Formula & Space group & System & Theory & Result & experiment \\
\hline
orthorhombic PbZn2SiN4 & Pmn2_1, orthorhombic & temperature: 300 & Boltzmann equation in PET-MAD, on a structure that the potential relaxed and DFT didn't & relative weight of the Wigner coherence term in κ_lat at room temperature (BTE with an ML interatomic potential) 0.52 %; fraction of the scattering of heat-carrying phonons arising from four-phonon (4ph) processes at room temperature in a Boltzmann transport calculation with a machine learning interatomic potential (MLIP) 4.5 %; κ-weighted median phonon MFP (MLIP, BTE, 300 K) 411.0 nm; 300 K lattice thermal conductivity (LTC) along a from the Peierls–Boltzmann equation using a machine-learned potential 23.97 W/m-K; lattice thermal conductivity along the b axis at room temperature from the Boltzmann transport equation with a machine-learning potential 21.28 W/m-K; c-axis lattice thermal conductivity at room temperature from the Boltzmann transport equation with a machine-learned potential 25.31 W/m-K & - \\
monoclinic NaCuSe2 & P2_1/c, monoclinic & - & HSE06 & computed band gap 0.97 eV & - \\
chalcopyrite CuAlS2 & I-42d & - & r²SCAN & atomic volume 18.4 Å^3/atom & volume 18.57 Å³/atom (diffraction) \\
KNb5Te8 & C2/m & - & r²SCAN+rVV10 & ⟨ε2^inter⟩ (λ = 800–2500 nm) 16.1; average C_abs/V of a small sphere in water (λ = 700–1350 nm) 5.0 μm² per μm³; average C_abs/V of a small sphere in water (λ = 400–700 nm) 12.3 μm² per μm³ & - \\
Ca2ZnGa3 & P-6m2 & - & r²SCAN & ρ 4.52 g/cm³; ΔE vs. competing phases 31 meV/atom; crystal binding energy relative to isolated atoms 2.87 eV/atom; density of states at the Fermi level 0.43 per eV per atom & - \\
CoC6N6H3 & P-31m & - & r²SCAN+rVV10 & ρ 1.86 g/cm³; ΔE vs. competing phases 406 meV/atom; crystal binding energy relative to isolated atoms 5.14 eV/atom & - \\
monoclinic AgIn2AsTe2 & Cc, monoclinic & temperature: 600, bands: hse06, carriers: electrons, doping: 19 & AMSET without the carriers' screening of phonons (r²SCAN's bands fitted to HSE06's, with spin-orbit coupling) & electron mobility at 600 K (AMSET) 958 cm² V⁻¹ s⁻¹; electron mobility μe at 600 K along the second-highest-mobility axis (AMSET) 950 cm² V⁻¹ s⁻¹; ratio of POP to total scattering rate for electrons in the pristine crystal at T = 600 K 95 %; 1/τ_POP (electrons, pure crystal, 600 K) 23.0 per ps; electron drift mobility μ computed using AMSET at a carrier density of 10¹⁹ cm⁻³ and 600 K 446 cm² V⁻¹ s⁻¹; electrical conductivity σ calculated with AMSET for 10¹⁹ cm⁻³ electron doping at 600 K 715 S/cm & - \\
tetragonal Tl2ZnSnTe4 & I-42m, tetragonal & - & HSE06 & computed band gap 0.78 eV & - \\
monoclinic ordered Sr0.2Ca0.8O & C2/m, monoclinic & - & r²SCAN & formation energy -3.15 eV/atom & - \\
Ge2Te3 & R-3m & - & vdW-DF3-opt2 & formation energy -0.04 eV/atom & - \\
rhombohedral K4BeAs2 & R-3m, rhombohedral & - & r²SCAN+rVV10 & shear modulus G 8 GPa; Young's modulus of elasticity 21 GPa & - \\
TiTa2C & Cmmm & - & r²SCAN & magnetic moment 0.00 μB per atom & - \\